Simulation summary

Ni6InSn in P-6m2, double counting: fixed, kelvin: 600 by PBEsol+DMFT at 600 K with a fixed double counting, paramagnetic → DMFT gap in the paramagnetic phase 0.0 eV, ratio of the DMFT effective mass to the band mass 1.6, γ_DMFT per f.u. 19.3 mJ/(mol K²), largest long-lived local moment along one axis in paramagnetic DMFT 0.1 Bohr magnetons, largest DMFT instantaneous local moment m_inst along the spin quantisation axis 0.99 Bohr magnetons
Ag2 Pd5 Sn2 Zn1 in R3̄m, No. 166 by r2SCAN → compression modulus 139 GPa
Ni3 Se4 Ta1 in P4̄3m, No. 215 by r2SCAN+rVV10 → E_form -0.5 eV atom⁻¹
NaFe5O8 in R3m by r2SCAN → theoretical minimum direct band gap 1.13 eV
Ba2 Eu1 O6 Sb1 in I4/m, No. 87 by PBEsol → Hubbard-I f-to-conduction-band excitation energy 8.1 eV
F5 Sc1 Sr1 in C2/c, No. 15 by r2SCAN+rVV10 → average volume per atom 17 A^3/atom
F7 Fe2 Rb1 in Cm, No. 8 by r2SCAN+U → calculated density 4.34 g/cm3, formation energy ΔE_cp relative to the most competing phases 326 meV atom⁻¹, D(E_F) 0.65 per eV per atom
hexagonal CdS by HSE06 → theoretical minimum direct band gap 2.23 eV [experimental value: band gap 2.42 eV]
Al1 H6 Ni1 O6 in P1, No. 1 by r2SCAN+U+rVV10 → theoretical electronic band gap 1.0 eV
Ba2Mn3As3F in P4/nmm by r2SCAN+rVV10 → theoretical electronic band gap 0.6 eV
Ir2 Mn1 Ni1 in P6̄m2, No. 187 by r2SCAN → E_form -0.1 eV atom⁻¹
C1 Dy3 Sn1 in Pm3̄m, No. 221 by r2SCAN+rVV10 → calculated density 8.96 g/cm3, D(E_F) 0.39 per eV per atom
Mn1 Na1 O2 in P2₁/c, No. 14 by r2SCAN → net magnetization 0.0 μB per atom
As1 Mn2 Po1 Rb1 in Cmcm, No. 63 by r2SCAN → calculated density 5.43 g/cm3, formation energy ΔE_cp relative to the most competing phases 9 meV atom⁻¹, E_coh 3.11 eV atom⁻¹
NaCaP in P-62m by PBE → calculated density 2.27 g/cm3, formation energy ΔE_cp relative to the most competing phases 28 meV atom⁻¹, E_coh 2.97 eV atom⁻¹
thoreaulite (SnTa₂O₆), gap: G0W0, wavelength: 589, thickness: 500 by r2SCAN+rVV10 with independent particles and G0W0's gap, at 589 nm → index of refraction at λ = 589 nm (if hν is below the direct bandgap) 2.31, double refraction at 589 nm (if that is longer than the direct-gap wavelength) 0.158